Computed values

At the GW (G0W0@PBE) level, hexagonal boron nitride ((0001) plane strained biaxially by +1.5%) shows a calculated E_g (direct) of 4.960 eV. As measured, BN (hexagonal (layered), P63/mmc) has a smallest direct gap of 6.42 eV (film, 300 K, photocurrent excitation spectroscopy).
According to PBE0, gallium monophosphide (GaP) has a calculated E_g (direct) of 3.345 eV. As measured, it has a smallest direct gap of 2.78 eV (zincblende, 300 K).
At the B3LYP level, MgHgSeTe (R3m) shows a calculated E_g (direct) of 0.744 eV.
At the HSE06@PBE level, a sheet of CaCl2 shows a calculated E_g (direct) of 7.745 eV.
At the DFT (PBE) level, CdZnO2 (P3m1) (remark: doubtful: the gap is so narrow that the bands may be crossed or inverted) shows a calculated E_g (direct) of 0.053 eV.
At the RPBE level, ScAlN2 (P3m1) shows a calculated E_g (direct) of 3.251 eV.
According to HSEsol, BaAlSiH (P3m1) has a calculated E_g (direct) of 1.622 eV.
At the GFN1-xTB (tight binding) level, Mo2S3Se (Pmm2) ((010) plane strained biaxially by +3.6%) (remark: doubtful: it relaxed to a cell whose proportions differ from the given one's by over 8%) shows a calculated E_g (direct) of 0.591 eV.
At the PBE0@PBE level, MgZnAl4O8 (F-43m) shows a calculated E_g (direct) of 7.134 eV.
According to HSE06@PBE, InGaO3 (R3m) has a calculated E_g (direct) of 3.178 eV. In the lab, InGaO3 (β-Ga2O3 type, C2/m) shows a band gap of 3.3 eV (approximate).
At the r2SCAN meta-GGA level, Hf2ZrSe6 (P-3m1) ((0001) plane strained biaxially by -1.2%) shows a calculated E_g (direct) of 1.315 eV.
According to HSE06@PBE, Na2H2OTe (Pm) has a calculated E_g (direct) of 2.658 eV.